Calculated properties

ordered Zr0.5Ti0.5Te2, two-dimensional crystal, -1.5% biaxial strain in its plane by LDA (remark: doubtful) => density of states within about 0.2 eV of the Fermi level 0.399 states/eV per atom
Pb3ZrTi2O9 in P4mm, +2.4% uniaxial strain along [001], other dimensions held by MACE-MPA-0 (machine-learned potential) => energy relative to the unstrained cell 1.137 meV/atom, uniaxial stress, positive in tension 1.028 GPa
Sr3Hf2O7 in I4/mmm, on the lattice of Sr3Ti2O7 by RPBE => hole mass (harmonic mean over directions) 1.335 m_e
CoAgCu in P3m1, +4.5% shear strain between [11-20] and [0001] by EAM (force field) => energy relative to the unstrained cell 2.917 meV/atom, shear stress 1.507 GPa
ordered Cd0.5Hg0.5Te in P-4m2, +2% uniaxial strain along [100] by GGA-PBEsol (remark: without LO-TO splitting) => highest zone-center phonon 147 cm-1
Cs3TiF7 in P4/mbm, -2.4% biaxial strain in the (001) plane by GGA-PBE => lattice constant a 8.456 Å, lattice constant c 6.498 Å, density 4.142 g/cm³, mean distance to the nearest neighbour 2.320 Å, shortest distance from Ti to its first shell of neighbours 1.884 Å, longest distance from Ti to its first shell of neighbours 1.892 Å [observed: unstrained Cs3TiF7 (P4/mbm): a = 8.473, c = 6.313 Å (diffraction)]
ordered HgS0.4Se0.4Te0.2 in I-4m2 by Stillinger-Weber (force field) => bulk modulus 54 GPa
Ni3Sb in P63/mmc, +0.5% biaxial strain in the (0001) plane by GGA-PBEsol (remark: without LO-TO splitting) => highest zone-center phonon 268 cm-1
TlGaBi2 in P3m1 by SCAN => density of states within about 0.2 eV of the Fermi level 0.202 states/eV per atom
SnGe4Si7 in Cm, +2.25% uniaxial strain along [010], other dimensions held by GGA-PBE => energy relative to the unstrained cell 5.077 meV/atom, uniaxial stress, positive in tension 3.137 GPa
ordered ZnS0.6Se0.4 in R3m by optB88-vdW => electron effective mass 0.14 m_e
GaB5As6 in Pmm2, -1% uniaxial strain along [001] by MACE-MPA-0 (machine-learned potential) => volume 15.0 Å³/atom